How well do first-principles methods describe C2H6TeI2 (C2/c)?

Volume
- calculated, r2SCAN+rVV10: 18.15 Å³/atom
- calculated, DFT (r2SCAN): 19.8 Å³/atom
- lab: 18.22 Å³/atom (120 K, diffraction)